DFT results

Compound, Symmetry, System, lab value, Theory, Remark, Result
NbSSe, #187, "35% unlike-species pairs, P-6m2 ordering", -, PBE+D3(BJ), -, theoretical density 5.868 g/cm^3; mean distance to the closest neighbouring atom 2.516 angstrom; a 3.358 angstrom; lattice constant c 23.64 angstrom
famatinite-type Cu3AsSe4, -, at 1.5 gigapascals, Cu3AsSe4 (I-42m) at ambient pressure: band gap = 0.88 eV (298 K), r2SCAN, -, calculated band-gap energy 0.00 eV
Hf2TiS6, #12, -, -, PBE+D3(BJ), doubtful, CBM effective mass 0.62 mₑ
WMoS3Se, Cm, -, -, r²SCAN+D3(BJ), -, cell volume per atom 18.6 Å^3/atom
Ti6GaSn, #187, -, -, SevenNet-l3i5 (machine-learned potential), -, lowest ω_opt(Γ) (< 0 if imaginary) 101.3 cm-1
ZrTi7Si8, Pmmm, -, -, rSCAN, -, DOS near EF (about ±0.4 eV) 0.508 states/eV per atom
InGaAlN3, P3m1, +0.75% biaxial strain in the (0001) plane, -, PBEsol, -, cell volume per atom 12.5 Å^3/atom
MgZnTe2, #156, "(0001) biaxial strain, ε = +0.8%", -, CHGNet 0.3.0 (machine-learned potential), -, total energy per atom referenced to zero strain 0.660 meV/atom; mean biaxial stress (tension positive) 0.407 GPa
Cd2SSe, #129, -, -, SevenNet-l3i5 (machine-learned potential), -, enthalpy of formation -0.49 eV atom⁻¹
GeSn2N4, #11, -, -, LDA, doubtful, orientationally averaged effective hole mass (harmonic average) 3.706 mₑ
rhombohedral potassium niobium oxide, #160, -, "KNbO3 (perovskite, Amm2): bulk modulus = 138 GPa", vdW-DF, -, bulk elastic modulus 100 GPa
NiPS3, C2/m, +2% uniaxial strain along [100], "unstrained NiPS3 (C2/m): ordered moment = 1.05 μB (for Ni, by neutron diffraction)", vdW-DF-cx, not the ground state, DOS near EF (about ±0.2 eV) 0.637 states/eV per atom; spin polarization near the Fermi level 6.01 %; highest spin moment of any atom 0.847 Bohr magnetons
MgCdHgSe3, #156, "(11-20) biaxial strain, ε = -0.8%", -, r2SCAN, -, cell volume per atom 28.0 Å^3/atom
Fe6CdO8, #87, -, -, r2SCAN, -, net magnetization 0.00 μB/atom
Sn5Se2Te3, R-3m, +1.2% uniaxial strain along [0001], -, PBEsol, -, cell volume per atom 29.2 Å^3/atom
KMgLaMoO6, #216, -, -, PBE, -, calculated min. direct gap 1.996 eV
MoV3O8, C2/m, -0.75% biaxial strain in the (001) plane, -, SevenNet-l3i5 (machine-learned potential), -, total energy per atom referenced to zero strain 0.774 meV/atom; mean biaxial stress (tension positive) -1.519 GPa
In2AlP2As, #119, -, -, PBE, without LO-TO splitting, highest-frequency Γ mode without LO–TO splitting 387 cm-1
NbSiO4, #109, -, -, PBEsol, -, enthalpy of formation -2.59 eV atom⁻¹
Ge7C, #215, -, -, PET-MAD-S 1.6 (machine-learned potential), -, cell volume per atom 19.7 Å^3/atom
Co5Ge2Si3, #12, -, -, PBEsol, -, shortest Ge–neighbor distance in the first coordination shell 2.334 angstrom; maximum distance from Ge to its first-shell neighbors 2.718 angstrom
TaPt4S10, #12, -, -, PBE+D3(BJ), -, cell volume per atom 18.2 Å^3/atom
wurtzite InP, P63mc, -0.8% uniaxial strain along [1-100], -, PBEsol, -, total energy per atom referenced to zero strain 0.440 meV/atom; tension-positive uniaxial stress -0.705 GPa
CdZrO3 (cadmium zirconate), #161, "(10-10) biaxial strain, ε = -0.5%", -, PBEsol, -, lattice constant c 14.43 angstrom; theoretical density 6.510 g/cm^3; mean distance to the closest neighbouring atom 2.087 angstrom; shortest Zr–neighbor distance in the first coordination shell 2.052 angstrom; maximum distance from Zr to its first-shell neighbors 2.161 angstrom; lattice strain Δd/d0 of the (10-10) planes 0.482 %
Fe4Co, Fmmm, -, -, PBEsol, -, maximum distance from Fe to its first-shell neighbors 2.425 angstrom
AuCuCd2Pb2, F222, -, -, PBE, -, maximum distance from Pb to its first-shell neighbors 3.873 angstrom
Al2Cu, #164, "uniaxial [1-100] strain of +1.5%, laterally clamped", -, revPBE, -, DOS near EF (about ±0.2 eV) 0.250 states/eV per atom; Fermi velocity averaged over the Fermi surface 10.32 10⁵ m/s; total energy per atom referenced to zero strain 1.458 meV/atom; tension-positive uniaxial stress 2.168 GPa
Na2GeO3 (sodium metagermanate), #36, using the Na2SiO3 cell parameters, -, PBEsol, -, total (electronic + ionic) dielectric constant 5.6
Co2NiSi6, #164, "(11-20) biaxial strain, ε = +2.4%", -, LDA, -, DOS near EF (about ±0.2 eV) 0.267 states/eV per atom
Cu2FeSnSe4 (copper iron tin selenide), #42, "(100) biaxial strain, ε = -2.4%", -, PBE, -, maximum distance from Se to its first-shell neighbors 2.668 angstrom; lattice strain Δd/d0 of the (100) planes 2.132 %
MgZn4O5, #156, under uniaxial strain of +1% in the [1-100] direction, -, PET-OMat-S (machine-learned potential), -, total energy per atom referenced to zero strain 0.483 meV/atom; tension-positive uniaxial stress 1.262 GPa
In2GaAlO6, Cm, "+1% biaxial strain in the (100) plane, other dimensions held", -, PBE, -, total energy per atom referenced to zero strain 1.819 meV/atom; mean biaxial stress (tension positive) 2.739 GPa